Simulation summary

1. AlBBeO7Y2 (P2_1): r2SCAN r2SCAN phonon thermal conductivity in the a direction at 300 K from Boltzmann transport theory 6.11 W/m-K, r2SCAN lattice thermal conductivity κL in the b direction at 300 K from the phonon Boltzmann equation 5.84 W/m-K, κL,c(300 K) from DFT (r2SCAN) + phonon BTE 5.25 W/m-K, MFP below which phonons contribute 50% of κ_lat at 300 K (r²SCAN, BTE) 64.0 nm, isotopically pure average lattice thermal conductivity at 300 K (r2SCAN, BTE) 5.75 W/m-K, four-phonon contribution to the total scattering rate of heat-carrying phonons at 300 K (BTE, r2SCAN) 5.8 %
2. ordoñezite (zinc antimonate): r2SCAN r2SCAN phonon thermal conductivity in the a direction at 300 K from Boltzmann transport theory 18.99 W/m-K, r2SCAN lattice thermal conductivity κL in the b direction at 300 K from the phonon Boltzmann equation 18.99 W/m-K, κL,c(300 K) from DFT (r2SCAN) + phonon BTE 19.87 W/m-K, MFP below which phonons contribute 50% of κ_lat at 300 K (r²SCAN, BTE) 69.2 nm, isotopically pure average lattice thermal conductivity at 300 K (r2SCAN, BTE) 19.80 W/m-K, four-phonon contribution to the total scattering rate of heat-carrying phonons at 300 K (BTE, r2SCAN) 5.9 %
3. MgBe2S3 (Cc): r2SCAN r2SCAN phonon thermal conductivity in the a direction at 300 K from Boltzmann transport theory 22.16 W/m-K, r2SCAN lattice thermal conductivity κL in the b direction at 300 K from the phonon Boltzmann equation 22.03 W/m-K, κL,c(300 K) from DFT (r2SCAN) + phonon BTE 22.64 W/m-K, MFP below which phonons contribute 50% of κ_lat at 300 K (r²SCAN, BTE) 121.6 nm, isotopically pure average lattice thermal conductivity at 300 K (r2SCAN, BTE) 22.86 W/m-K, four-phonon contribution to the total scattering rate of heat-carrying phonons at 300 K (BTE, r2SCAN) 4.2 %
4. CuInS4Sn (Imma): r2SCAN r2SCAN phonon thermal conductivity in the a direction at 300 K from Boltzmann transport theory 4.39 W/m-K, r2SCAN lattice thermal conductivity κL in the b direction at 300 K from the phonon Boltzmann equation 3.27 W/m-K, κL,c(300 K) from DFT (r2SCAN) + phonon BTE 4.05 W/m-K, MFP below which phonons contribute 50% of κ_lat at 300 K (r²SCAN, BTE) 82.8 nm, isotopically pure average lattice thermal conductivity at 300 K (r2SCAN, BTE) 3.92 W/m-K, four-phonon contribution to the total scattering rate of heat-carrying phonons at 300 K (BTE, r2SCAN) 10.9 %
5. chalcopyrite copper gallium telluride: r2SCAN r2SCAN phonon thermal conductivity in the a direction at 300 K from Boltzmann transport theory 11.82 W/m-K, r2SCAN lattice thermal conductivity κL in the b direction at 300 K from the phonon Boltzmann equation 11.82 W/m-K, κL,c(300 K) from DFT (r2SCAN) + phonon BTE 11.86 W/m-K, MFP below which phonons contribute 50% of κ_lat at 300 K (r²SCAN, BTE) 170.9 nm, isotopically pure average lattice thermal conductivity at 300 K (r2SCAN, BTE) 12.07 W/m-K, four-phonon contribution to the total scattering rate of heat-carrying phonons at 300 K (BTE, r2SCAN) 14.9 %; vs observed: thermal conductivity = 5.5 W/(m K) (polycrystal, 97% dense, 300 K, absolute steady-state method)
6. RbLiCdSe2 (I-4m2): r2SCAN r2SCAN phonon thermal conductivity in the a direction at 300 K from Boltzmann transport theory 1.36 W/m-K, r2SCAN lattice thermal conductivity κL in the b direction at 300 K from the phonon Boltzmann equation 1.36 W/m-K, κL,c(300 K) from DFT (r2SCAN) + phonon BTE 0.67 W/m-K, MFP below which phonons contribute 50% of κ_lat at 300 K (r²SCAN, BTE) 14.5 nm, isotopically pure average lattice thermal conductivity at 300 K (r2SCAN, BTE) 1.14 W/m-K, four-phonon contribution to the total scattering rate of heat-carrying phonons at 300 K (BTE, r2SCAN) 25.1 %
7. Rb2Mg2S3 (C2/m): r2SCAN r2SCAN phonon thermal conductivity in the a direction at 300 K from Boltzmann transport theory 1.42 W/m-K, r2SCAN lattice thermal conductivity κL in the b direction at 300 K from the phonon Boltzmann equation 2.25 W/m-K, κL,c(300 K) from DFT (r2SCAN) + phonon BTE 0.92 W/m-K, MFP below which phonons contribute 50% of κ_lat at 300 K (r²SCAN, BTE) 4.3 nm, isotopically pure average lattice thermal conductivity at 300 K (r2SCAN, BTE) 1.49 W/m-K, four-phonon contribution to the total scattering rate of heat-carrying phonons at 300 K (BTE, r2SCAN) 21.8 %
8. GeO8Zr3 (P-43m): r2SCAN r2SCAN phonon thermal conductivity in the a direction at 300 K from Boltzmann transport theory 7.65 W/m-K, r2SCAN lattice thermal conductivity κL in the b direction at 300 K from the phonon Boltzmann equation 7.65 W/m-K, κL,c(300 K) from DFT (r2SCAN) + phonon BTE 7.65 W/m-K, MFP below which phonons contribute 50% of κ_lat at 300 K (r²SCAN, BTE) 25.1 nm, isotopically pure average lattice thermal conductivity at 300 K (r2SCAN, BTE) 7.74 W/m-K, four-phonon contribution to the total scattering rate of heat-carrying phonons at 300 K (BTE, r2SCAN) 3.7 %
9. Ag2In2SeTe3 (C2): r²SCAN+rVV10 r2SCAN phonon thermal conductivity in the a direction at 300 K from Boltzmann transport theory 1.14 W/m-K, r2SCAN lattice thermal conductivity κL in the b direction at 300 K from the phonon Boltzmann equation 1.06 W/m-K, κL,c(300 K) from DFT (r2SCAN) + phonon BTE 1.08 W/m-K, MFP below which phonons contribute 50% of κ_lat at 300 K (r²SCAN, BTE) 46.0 nm, isotopically pure average lattice thermal conductivity at 300 K (r2SCAN, BTE) 1.09 W/m-K, four-phonon contribution to the total scattering rate of heat-carrying phonons at 300 K (BTE, r2SCAN) 31.9 %
10. CaCuAs (P63/mmc): r2SCAN r2SCAN phonon thermal conductivity in the a direction at 300 K from Boltzmann transport theory 6.53 W/m-K, r2SCAN lattice thermal conductivity κL in the b direction at 300 K from the phonon Boltzmann equation 6.53 W/m-K, κL,c(300 K) from DFT (r2SCAN) + phonon BTE 3.45 W/m-K, MFP below which phonons contribute 50% of κ_lat at 300 K (r²SCAN, BTE) 24.3 nm, isotopically pure average lattice thermal conductivity at 300 K (r2SCAN, BTE) 5.58 W/m-K, four-phonon contribution to the total scattering rate of heat-carrying phonons at 300 K (BTE, r2SCAN) 8.5 %
11. BeO4Y2 (Pnma): r2SCAN r2SCAN phonon thermal conductivity in the a direction at 300 K from Boltzmann transport theory 3.10 W/m-K, r2SCAN lattice thermal conductivity κL in the b direction at 300 K from the phonon Boltzmann equation 5.42 W/m-K, κL,c(300 K) from DFT (r2SCAN) + phonon BTE 3.94 W/m-K, MFP below which phonons contribute 50% of κ_lat at 300 K (r²SCAN, BTE) 26.4 nm, isotopically pure average lattice thermal conductivity at 300 K (r2SCAN, BTE) 4.16 W/m-K, four-phonon contribution to the total scattering rate of heat-carrying phonons at 300 K (BTE, r2SCAN) 14.5 %
12. MnTa2O6 (P42/mnm): r2SCAN (remark: without scattering by spins) r2SCAN phonon thermal conductivity in the a direction at 300 K from Boltzmann transport theory 6.82 W/m-K, r2SCAN lattice thermal conductivity κL in the b direction at 300 K from the phonon Boltzmann equation 6.82 W/m-K, κL,c(300 K) from DFT (r2SCAN) + phonon BTE 5.87 W/m-K, isotopically pure average lattice thermal conductivity at 300 K (r2SCAN, BTE) 6.51 W/m-K, κL along the highest-κ direction at 300 K (r2SCAN, BTE) 6.82 W/m-K
13. AlGaSb2 (R3m): r2SCAN r2SCAN phonon thermal conductivity in the a direction at 300 K from Boltzmann transport theory 42.22 W/m-K, r2SCAN lattice thermal conductivity κL in the b direction at 300 K from the phonon Boltzmann equation 42.22 W/m-K, κL,c(300 K) from DFT (r2SCAN) + phonon BTE 38.74 W/m-K, MFP below which phonons contribute 50% of κ_lat at 300 K (r²SCAN, BTE) 855.8 nm, isotopically pure average lattice thermal conductivity at 300 K (r2SCAN, BTE) 41.97 W/m-K, four-phonon contribution to the total scattering rate of heat-carrying phonons at 300 K (BTE, r2SCAN) 16.7 %
14. chalcopyrite copper aluminum diselenide: r2SCAN r2SCAN phonon thermal conductivity in the a direction at 300 K from Boltzmann transport theory 5.54 W/m-K, r2SCAN lattice thermal conductivity κL in the b direction at 300 K from the phonon Boltzmann equation 5.54 W/m-K, κL,c(300 K) from DFT (r2SCAN) + phonon BTE 6.12 W/m-K, MFP below which phonons contribute 50% of κ_lat at 300 K (r²SCAN, BTE) 145.0 nm, isotopically pure average lattice thermal conductivity at 300 K (r2SCAN, BTE) 5.78 W/m-K, four-phonon contribution to the total scattering rate of heat-carrying phonons at 300 K (BTE, r2SCAN) 14.4 %
15. O6Sr4Zr (R-3c): r2SCAN r2SCAN phonon thermal conductivity in the a direction at 300 K from Boltzmann transport theory 2.27 W/m-K, r2SCAN lattice thermal conductivity κL in the b direction at 300 K from the phonon Boltzmann equation 2.27 W/m-K, κL,c(300 K) from DFT (r2SCAN) + phonon BTE 3.86 W/m-K, MFP below which phonons contribute 50% of κ_lat at 300 K (r²SCAN, BTE) 11.5 nm, isotopically pure average lattice thermal conductivity at 300 K (r2SCAN, BTE) 2.81 W/m-K, four-phonon contribution to the total scattering rate of heat-carrying phonons at 300 K (BTE, r2SCAN) 10.9 %
16. YAG (Y3Al5O12) (Ia-3d): r2SCAN r2SCAN phonon thermal conductivity in the a direction at 300 K from Boltzmann transport theory 9.63 W/m-K, r2SCAN lattice thermal conductivity κL in the b direction at 300 K from the phonon Boltzmann equation 9.63 W/m-K, κL,c(300 K) from DFT (r2SCAN) + phonon BTE 9.63 W/m-K, MFP below which phonons contribute 50% of κ_lat at 300 K (r²SCAN, BTE) 177.6 nm, isotopically pure average lattice thermal conductivity at 300 K (r2SCAN, BTE) 9.69 W/m-K, four-phonon contribution to the total scattering rate of heat-carrying phonons at 300 K (BTE, r2SCAN) 2.0 %; vs observed: thermal conductivity = 12.6 W/(m K) (298 K), thermal conductivity = 10.1 W/(m K) (garnet, 298 K, undoped)
17. Bi2SiO5 (Cmc21): r2SCAN r2SCAN phonon thermal conductivity in the a direction at 300 K from Boltzmann transport theory 1.07 W/m-K, r2SCAN lattice thermal conductivity κL in the b direction at 300 K from the phonon Boltzmann equation 1.73 W/m-K, κL,c(300 K) from DFT (r2SCAN) + phonon BTE 3.22 W/m-K, MFP below which phonons contribute 50% of κ_lat at 300 K (r²SCAN, BTE) 4.3 nm, isotopically pure average lattice thermal conductivity at 300 K (r2SCAN, BTE) 2.01 W/m-K, four-phonon contribution to the total scattering rate of heat-carrying phonons at 300 K (BTE, r2SCAN) 18.9 %
18. O20Sn9Ti (C2/m): r²SCAN+rVV10 r2SCAN phonon thermal conductivity in the a direction at 300 K from Boltzmann transport theory 26.85 W/m-K, r2SCAN lattice thermal conductivity κL in the b direction at 300 K from the phonon Boltzmann equation 24.42 W/m-K, κL,c(300 K) from DFT (r2SCAN) + phonon BTE 22.28 W/m-K, MFP below which phonons contribute 50% of κ_lat at 300 K (r²SCAN, BTE) 74.8 nm, isotopically pure average lattice thermal conductivity at 300 K (r2SCAN, BTE) 25.36 W/m-K, four-phonon contribution to the total scattering rate of heat-carrying phonons at 300 K (BTE, r2SCAN) 3.8 %
19. Ga2SiTe (I-42d): r²SCAN+rVV10 r2SCAN phonon thermal conductivity in the a direction at 300 K from Boltzmann transport theory 12.77 W/m-K, r2SCAN lattice thermal conductivity κL in the b direction at 300 K from the phonon Boltzmann equation 12.77 W/m-K, κL,c(300 K) from DFT (r2SCAN) + phonon BTE 11.12 W/m-K, MFP below which phonons contribute 50% of κ_lat at 300 K (r²SCAN, BTE) 165.9 nm, isotopically pure average lattice thermal conductivity at 300 K (r2SCAN, BTE) 12.62 W/m-K, four-phonon contribution to the total scattering rate of heat-carrying phonons at 300 K (BTE, r2SCAN) 10.2 %
20. Li2CdGeS4 (Pmn21): r2SCAN r2SCAN phonon thermal conductivity in the a direction at 300 K from Boltzmann transport theory 6.31 W/m-K, r2SCAN lattice thermal conductivity κL in the b direction at 300 K from the phonon Boltzmann equation 3.55 W/m-K, κL,c(300 K) from DFT (r2SCAN) + phonon BTE 5.08 W/m-K, MFP below which phonons contribute 50% of κ_lat at 300 K (r²SCAN, BTE) 123.5 nm, isotopically pure average lattice thermal conductivity at 300 K (r2SCAN, BTE) 5.10 W/m-K, four-phonon contribution to the total scattering rate of heat-carrying phonons at 300 K (BTE, r2SCAN) 9.7 %
21. Cd3STe2 (P3m1): r²SCAN+rVV10 r2SCAN phonon thermal conductivity in the a direction at 300 K from Boltzmann transport theory 3.24 W/m-K, r2SCAN lattice thermal conductivity κL in the b direction at 300 K from the phonon Boltzmann equation 3.24 W/m-K, κL,c(300 K) from DFT (r2SCAN) + phonon BTE 2.85 W/m-K, MFP below which phonons contribute 50% of κ_lat at 300 K (r²SCAN, BTE) 73.7 nm, isotopically pure average lattice thermal conductivity at 300 K (r2SCAN, BTE) 3.14 W/m-K, four-phonon contribution to the total scattering rate of heat-carrying phonons at 300 K (BTE, r2SCAN) 31.9 %
22. PZn (Pbca): r2SCAN r2SCAN phonon thermal conductivity in the a direction at 300 K from Boltzmann transport theory 4.44 W/m-K, r2SCAN lattice thermal conductivity κL in the b direction at 300 K from the phonon Boltzmann equation 5.84 W/m-K, κL,c(300 K) from DFT (r2SCAN) + phonon BTE 5.13 W/m-K, MFP below which phonons contribute 50% of κ_lat at 300 K (r²SCAN, BTE) 110.3 nm, isotopically pure average lattice thermal conductivity at 300 K (r2SCAN, BTE) 5.21 W/m-K, four-phonon contribution to the total scattering rate of heat-carrying phonons at 300 K (BTE, r2SCAN) 10.0 %
23. CdMg2Te3 (Cc): r²SCAN+rVV10 r2SCAN phonon thermal conductivity in the a direction at 300 K from Boltzmann transport theory 4.76 W/m-K, r2SCAN lattice thermal conductivity κL in the b direction at 300 K from the phonon Boltzmann equation 4.12 W/m-K, κL,c(300 K) from DFT (r2SCAN) + phonon BTE 4.76 W/m-K, MFP below which phonons contribute 50% of κ_lat at 300 K (r²SCAN, BTE) 155.1 nm, isotopically pure average lattice thermal conductivity at 300 K (r2SCAN, BTE) 4.54 W/m-K, four-phonon contribution to the total scattering rate of heat-carrying phonons at 300 K (BTE, r2SCAN) 18.0 %
24. Ba2ZnSe3 (Pnma): r2SCAN r2SCAN phonon thermal conductivity in the a direction at 300 K from Boltzmann transport theory 0.93 W/m-K, r2SCAN lattice thermal conductivity κL in the b direction at 300 K from the phonon Boltzmann equation 1.78 W/m-K, κL,c(300 K) from DFT (r2SCAN) + phonon BTE 0.99 W/m-K, MFP below which phonons contribute 50% of κ_lat at 300 K (r²SCAN, BTE) 17.6 nm, isotopically pure average lattice thermal conductivity at 300 K (r2SCAN, BTE) 1.24 W/m-K, four-phonon contribution to the total scattering rate of heat-carrying phonons at 300 K (BTE, r2SCAN) 7.0 %
25. Ge2O6Zr (P-31m): r2SCAN r2SCAN phonon thermal conductivity in the a direction at 300 K from Boltzmann transport theory 17.74 W/m-K, r2SCAN lattice thermal conductivity κL in the b direction at 300 K from the phonon Boltzmann equation 17.74 W/m-K, κL,c(300 K) from DFT (r2SCAN) + phonon BTE 15.90 W/m-K, MFP below which phonons contribute 50% of κ_lat at 300 K (r²SCAN, BTE) 53.9 nm, isotopically pure average lattice thermal conductivity at 300 K (r2SCAN, BTE) 17.55 W/m-K, four-phonon contribution to the total scattering rate of heat-carrying phonons at 300 K (BTE, r2SCAN) 2.0 %
26. Al3Ca3N5 (P-1): r2SCAN r2SCAN phonon thermal conductivity in the a direction at 300 K from Boltzmann transport theory 6.11 W/m-K, r2SCAN lattice thermal conductivity κL in the b direction at 300 K from the phonon Boltzmann equation 4.98 W/m-K, κL,c(300 K) from DFT (r2SCAN) + phonon BTE 5.56 W/m-K, MFP below which phonons contribute 50% of κ_lat at 300 K (r²SCAN, BTE) 49.4 nm, isotopically pure average lattice thermal conductivity at 300 K (r2SCAN, BTE) 5.41 W/m-K, four-phonon contribution to the total scattering rate of heat-carrying phonons at 300 K (BTE, r2SCAN) 10.0 %
27. As3BiSi2Zn2 (C2): r2SCAN r2SCAN phonon thermal conductivity in the a direction at 300 K from Boltzmann transport theory 9.66 W/m-K, r2SCAN lattice thermal conductivity κL in the b direction at 300 K from the phonon Boltzmann equation 9.44 W/m-K, κL,c(300 K) from DFT (r2SCAN) + phonon BTE 11.12 W/m-K, MFP below which phonons contribute 50% of κ_lat at 300 K (r²SCAN, BTE) 211.6 nm, isotopically pure average lattice thermal conductivity at 300 K (r2SCAN, BTE) 10.35 W/m-K, four-phonon contribution to the total scattering rate of heat-carrying phonons at 300 K (BTE, r2SCAN) 9.1 %
28. chalcopyrite lithium indium telluride: r2SCAN r2SCAN phonon thermal conductivity in the a direction at 300 K from Boltzmann transport theory 4.63 W/m-K, r2SCAN lattice thermal conductivity κL in the b direction at 300 K from the phonon Boltzmann equation 4.63 W/m-K, κL,c(300 K) from DFT (r2SCAN) + phonon BTE 6.37 W/m-K, MFP below which phonons contribute 50% of κ_lat at 300 K (r²SCAN, BTE) 142.3 nm, isotopically pure average lattice thermal conductivity at 300 K (r2SCAN, BTE) 5.31 W/m-K, four-phonon contribution to the total scattering rate of heat-carrying phonons at 300 K (BTE, r2SCAN) 22.0 %
29. Ag2GaInS4 (I-4): r2SCAN r2SCAN phonon thermal conductivity in the a direction at 300 K from Boltzmann transport theory 0.87 W/m-K, r2SCAN lattice thermal conductivity κL in the b direction at 300 K from the phonon Boltzmann equation 0.87 W/m-K, κL,c(300 K) from DFT (r2SCAN) + phonon BTE 0.79 W/m-K, MFP below which phonons contribute 50% of κ_lat at 300 K (r²SCAN, BTE) 17.8 nm, isotopically pure average lattice thermal conductivity at 300 K (r2SCAN, BTE) 0.84 W/m-K, four-phonon contribution to the total scattering rate of heat-carrying phonons at 300 K (BTE, r2SCAN) 33.4 %
30. InMgNO (Pca2_1): r2SCAN r2SCAN phonon thermal conductivity in the a direction at 300 K from Boltzmann transport theory 24.44 W/m-K, r2SCAN lattice thermal conductivity κL in the b direction at 300 K from the phonon Boltzmann equation 21.45 W/m-K, κL,c(300 K) from DFT (r2SCAN) + phonon BTE 34.21 W/m-K, MFP below which phonons contribute 50% of κ_lat at 300 K (r²SCAN, BTE) 186.8 nm, isotopically pure average lattice thermal conductivity at 300 K (r2SCAN, BTE) 27.47 W/m-K, four-phonon contribution to the total scattering rate of heat-carrying phonons at 300 K (BTE, r2SCAN) 3.8 %
31. InO9Ta3 (P2_1/m): r2SCAN r2SCAN phonon thermal conductivity in the a direction at 300 K from Boltzmann transport theory 2.31 W/m-K, r2SCAN lattice thermal conductivity κL in the b direction at 300 K from the phonon Boltzmann equation 3.98 W/m-K, κL,c(300 K) from DFT (r2SCAN) + phonon BTE 2.10 W/m-K, MFP below which phonons contribute 50% of κ_lat at 300 K (r²SCAN, BTE) 5.4 nm, isotopically pure average lattice thermal conductivity at 300 K (r2SCAN, BTE) 2.79 W/m-K, four-phonon contribution to the total scattering rate of heat-carrying phonons at 300 K (BTE, r2SCAN) 15.9 %
32. B3N6NaSr4 (Im-3m): r2SCAN r2SCAN phonon thermal conductivity in the a direction at 300 K from Boltzmann transport theory 3.87 W/m-K, r2SCAN lattice thermal conductivity κL in the b direction at 300 K from the phonon Boltzmann equation 3.87 W/m-K, κL,c(300 K) from DFT (r2SCAN) + phonon BTE 3.87 W/m-K, MFP below which phonons contribute 50% of κ_lat at 300 K (r²SCAN, BTE) 16.1 nm, isotopically pure average lattice thermal conductivity at 300 K (r2SCAN, BTE) 3.89 W/m-K, four-phonon contribution to the total scattering rate of heat-carrying phonons at 300 K (BTE, r2SCAN) 11.5 %